3C-SiC in F-43m, -1% uniaxial strain along [001] | vdW-DF-cx (remark: without LO-TO splitting) | highest-frequency Γ mode without LO–TO splitting 807 cm-1; vs lab value: unstrained SiC (3C (zinc blende), F-43m): highest zone-centre phonon = 797.5 cm⁻¹ (292 K, FTIR reflectance)
Cr-Rh compound CrRh₃ in Pm3̄m, #221 | PBE (remark: without LO-TO splitting) | highest-frequency Γ mode without LO–TO splitting 222 cm-1
Al₆P₂NAs₃ in P31m, #157 | GFN1-xTB (tight binding) (remark: without LO-TO splitting) | highest-frequency Γ mode without LO–TO splitting 459 cm-1
Nb-Ta compound NbTa in Pm3̄m, #221 | PBE (remark: without LO-TO splitting) | highest-frequency Γ mode without LO–TO splitting 192 cm-1
D022 tantalum trialuminide | EAM (force field) (remark: without LO-TO splitting) | highest-frequency Γ mode without LO–TO splitting 277 cm-1
CdSbS2Br in C2/m, -1.5% uniaxial strain along [100] | r²SCAN (remark: without LO-TO splitting) | highest-frequency Γ mode without LO–TO splitting 323 cm-1
WMoS₂Se₂, two-dimensional crystal, +1.6% equibiaxial in-plane strain | PBE (remark: without LO-TO splitting) | highest-frequency Γ mode without LO–TO splitting 413 cm-1
Pt-Ag-Cu compound PtAgCu₂ in R3̄m, #166 | PET-OMat-S (machine-learned potential) (remark: without LO-TO splitting) | highest-frequency Γ mode without LO–TO splitting 218 cm-1
tin cadmium selenide Sn₂CdSe₃ in P3̄m1, #164 | PET-OMAD-S (machine-learned potential) (remark: without LO-TO splitting) | highest-frequency Γ mode without LO–TO splitting 152 cm-1
diantimony trisulfide in R3̄m, #166, (0001) biaxial strain, ε = +1.5% | PBE+D3(BJ) (remark: without LO-TO splitting) | highest-frequency Γ mode without LO–TO splitting 278 cm-1
boron nitride in Fmm2, #42, uniaxially strained by -2% along [001] | GFN1-xTB (tight binding) (remark: without LO-TO splitting) | highest-frequency Γ mode without LO–TO splitting 1312 cm-1; vs lab value: unstrained BN (hexagonal, AA' stacking, P63/mmc): highest zone-centre phonon = 1367 cm⁻¹ (infrared spectroscopy)
Co-Ni-Al compound CoNiAl₂ in P4/mmm, #123, at 16 GPa | r²SCAN (remark: without LO-TO splitting) | highest-frequency Γ mode without LO–TO splitting 444 cm-1